Calculated properties

Within PBEsol, Heusler InCu2Sc [Fm-3m, No. 225] is found to have a lattice constant a of 6.317 Å. Experimentally, it has a = 6.362 Å (diffraction).
Within LDA, anatase TiO2:Sc (2 Sc replacing Ti, 1 O vacancy, 24-formula-unit cell) (lowest-energy config. found, stress = 0, s.g. Pmm2, ideal-anatase axes a ≤ b) (remark: not checked against measurements) is found to have a lattice constant a of 3.749 Å, a lattice constant b of 3.753 Å, a lattice constant c of 9.582 Å and a volume per formula unit of 33.71 Å³.
B3-type AlN with Gd at 33.3% cation-site occupancy (cell and ions relaxed to zero stress, single Al32Gd16N48 SQS cell) was studied in PBEsol (remark: not checked against measurements), where its lattice constant a equals 4.670 Å.
wz-AlN with a cation-site Sc concentration of 25% ((0001) film, equibiaxial strain -2%, one SQS realization, cell contents Al36Sc12N48) was studied in LDA (remark: not checked against measurements), where its lattice constant a equals 3.139 Å and its lattice constant c equals 5.049 Å.